CaGe2O5 (#55) by DFT-HSE06 -> computed largest E_g near the Fermi energy 4.828 eV, computed ε(lowest unoccupied) − ε(highest occupied) 4.828 eV
Pd2Al(110) (#139), slab thickness = 14.5 Å by DFT-PBEsol -> mean density of states in a window of roughly ±0.2 eV centred on E_F 0.362 states/eV per atom
TaFeB4 (#191) by DFT-r2SCAN -> ΔH_f -0.33 eV per atom
Hg2Zn3S4Se (I-4m2) by DFT-HSE06 -> unit-cell parameter a 3.997 angstrom, c lattice constant 28.60 angstrom
TiCr6P4 (P-6m2), As substituting for P (6-fold site), 12.5% As by vdW-DF -> mean density of states in a window of roughly ±0.4 eV centred on E_F 0.967 states/eV per atom
lithium nitrate (#15), F at the O position, substitution level 1/18 by PBE0@PBE -> computed largest E_g near the Fermi energy 3.856 eV, computed ε(lowest unoccupied) − ε(highest occupied) 3.856 eV, net spin magnetization integrated over the cell 1 μ_B, largest atomic spin magnetic moment 0.199 μ_B
LiCrBr4 (#10), nanosheet, N = 3 layers by rVV10 -> electron effective mass 1.04 m_0
CdTe (Pnma), (110) surface, 7.9 Å film by sX-LDA -> ionisation energy 5.71 eV; vs experiment: CdTe (F-43m): ionisation energy 5.8 eV ((110) face)
Mg12RhIn3 (#123), Tl at the In position (site 2 of 2), substitution level 1/6 by LAK -> mean density of states in a window of roughly ±0.4 eV centred on E_F 0.404 states/eV per atom
WAlO4 (#12), Re at the W position, substitution level 1/6 by DFT-HSE06 -> unit-cell parameter a 9.099 angstrom, cell length b 5.689 angstrom, c lattice constant 4.556 angstrom, mean distance between the dopant and its 6 nearest neighbours 1.964 angstrom, volumetric strain based on volume per atom -0.223 %
TiCuAl2 (#166), Zn at the Cu position (next to 6 Cu and 6 Ti), substitution level 1/8 by SG4 (remark: doubtful: it includes the strain energy of another functional's geometry) -> substitution energy -0.28 eV
Ti2GeSi3(110) (#25), slab thickness = 4.5 Å by r2SCAN+D3(BJ)+SOC -> computed electronic band gap 0.00 eV